With HISS, we obtain for a neutral vacant hafnium site in orthorhombic HfZr5N3 in Cmmm, No. 65 (36 atoms per supercell) a mean density of states in a window of roughly ±0.4 eV centred on E_F of 0.406 states/eV per atom.

With HISS, we obtain for Ba5Ga5Si in P-6m2 (remark: doubtful) a mean density of states in a window of roughly ±0.4 eV centred on E_F of 0.244 states/eV per atom.

With GGA-PBEsol, we obtain for tetragonal LaAuZn2In in I-4m2, No. 119 a mean density of states in a window of roughly ±0.4 eV centred on E_F of 0.634 states/eV per atom.

Calculations on Y substituting for Cr in C11b Cr2Al in I4/mmm (1 in 18) with GGA-PBEsol yield a mean density of states in a window of roughly ±0.4 eV centred on E_F of 0.810 states/eV per atom.

With r2SCAN+rVV10, we obtain for a neutral iron-on-nickel antisite defect (14-fold site) in monoclinic YFe4Ni8 in C2/m, No. 12 (26 atoms per supercell) a mean density of states in a window of roughly ±0.4 eV centred on E_F of 0.757 states/eV per atom, a spin polarization around the Fermi energy of -56.40 %, a total magnetic moment per cell of 34.8 μB and a largest atomic spin magnetic moment of 3.086 μB.

With HISS+SOC, we obtain for Ta2AlC MAX phase in P63/mmc, No. 194 a mean density of states in a window of roughly ±0.4 eV centred on E_F of 0.259 states/eV per atom.

Calculations on yttrium on the strontium site in cubic Sr2TiAlO6 in Fm-3m, No. 225 (1/8 substitution) with BLYP yield a mean density of states in a window of roughly ±0.4 eV centred on E_F of 0.389 states/eV per atom.

With r²SCAN, we obtain for potassium on the strontium site (16-fold site) in rhombohedral Sr5Ga9 in R-3m, No. 166 (1/10 substitution) a mean density of states in a window of roughly ±0.4 eV centred on E_F of 0.367 states/eV per atom.

With rev-vdW-DF2, we obtain for carbon on the boron site in hexagonal CaBSi in P-6m2, No. 187 (25% C-doped) a mean density of states in a window of roughly ±0.4 eV centred on E_F of 0.332 states/eV per atom.

With TM, we obtain for tetragonal Hf3TiIr12 in P4/mmm, No. 123 a mean density of states in a window of roughly ±0.4 eV centred on E_F of 0.735 states/eV per atom.

Calculations on a neutral native barium interstitial in cubic BaSrMg4 in F-43m, No. 216 (24 atoms per supercell) with r2SCAN+SOC yield a mean density of states in a window of roughly ±0.4 eV centred on E_F of 0.713 states/eV per atom.

With SCAN+rVV10, we obtain for titanium on the aluminum site in D03-ordered Fe3Al (1/8 substitution) (remark: doubtful) a mean density of states in a window of roughly ±0.4 eV centred on E_F of 0.733 states/eV per atom, a spin polarization around the Fermi energy of -49.56 %, a total magnetic moment per cell of 58.77 μB and a largest atomic spin magnetic moment of 2.634 μB.

With DFT-LDA, we obtain for orthorhombic W2C in Pbcn, No. 60 a mean density of states in a window of roughly ±0.4 eV centred on E_F of 0.484 states/eV per atom.

Calculations on Ta5NbW6 in Immm with GGA-PBEsol yield a mean density of states in a window of roughly ±0.4 eV centred on E_F of 0.724 states/eV per atom, a G_VRH of 78.96 GPa, a Young's modulus (Voigt–Reuss–Hill average) of 215.1 GPa, a ν_VRH of 0.362, a longitudinal wave velocity of the polycrystalline aggregate of 4.557 km/s and a v_t (polycrystal) of 2.117 km/s.

Calculations on tetragonal Zr4AgZn in P4/mmm, No. 123 with DFT-LDA yield a mean density of states in a window of roughly ±0.4 eV centred on E_F of 0.818 states/eV per atom.

Calculations on a neutral vacant copper site (4-fold site) in cubic Cu5ZnO8 in F-43m, No. 216 (28 atoms per supercell) with GGA-PBEsol yield a mean density of states in a window of roughly ±0.4 eV centred on E_F of 0.714 states/eV per atom, a spin polarization around the Fermi energy of 25.71 %, a total magnetic moment per cell of 10.53 μB and a largest atomic spin magnetic moment of 0.592 μB.

With r²SCAN, we obtain for sulfur on the nitrogen site (site 2 of 2) in trigonal TaWN in P31m, No. 157 (1/9 substitution) a mean density of states in a window of roughly ±0.4 eV centred on E_F of 0.470 states/eV per atom.

Calculations on a neutral vacant germanium site (site 3 of 9) in monoclinic Sn7Ge9 in Cm, No. 8 (48 atoms per supercell) with GGA-PBEsol yield a mean density of states in a window of roughly ±0.4 eV centred on E_F of 0.187 states/eV per atom.

Calculations on sulfur on the phosphorus site (next to 3 Fe and 6 Ti) in hexagonal TiFeP in P-62m, No. 189 (1/9 substitution) with DFT-LDA yield a mean density of states in a window of roughly ±0.4 eV centred on E_F of 0.782 states/eV per atom.

With optB88-vdW, we obtain for selenium on the arsenic site in tetragonal La2PdZnAs2O2 in P-4m2, No. 115 (1/8 substitution) a mean density of states in a window of roughly ±0.4 eV centred on E_F of 0.331 states/eV per atom.

Calculations on L12 FePd3 in Pm-3m with GGA-PBEsol yield a mean density of states in a window of roughly ±0.4 eV centred on E_F of 1.046 states/eV per atom, a spin polarization around the Fermi energy of -51.50 % and a largest atomic spin magnetic moment of 3.298 μB. In experiments on FePd3 (Pm-3m), the ordered moment is 3 μB (for Fe, neutron diffraction).

Calculations on a neutral vacant silicon site (9-fold site) in monoclinic Zr4NiSi4 in C2/m, No. 12 (27 atoms per supercell) with r²SCAN (remark: doubtful: the average over energy may be far from the value at the Fermi level itself, and can even change the other way) yield a mean density of states in a window of roughly ±0.4 eV centred on E_F of 0.545 states/eV per atom.

Calculations on selenium on the sulfur site in rock-salt ScS in Fm-3m, No. 225 (6.25% Se-doped) with r²SCAN yield a mean density of states in a window of roughly ±0.4 eV centred on E_F of 0.541 states/eV per atom.

With GGA-PBEsol, we obtain for rhombohedral Zr2WTi2C5 in R-3m, No. 166 a mean density of states in a window of roughly ±0.4 eV centred on E_F of 0.250 states/eV per atom.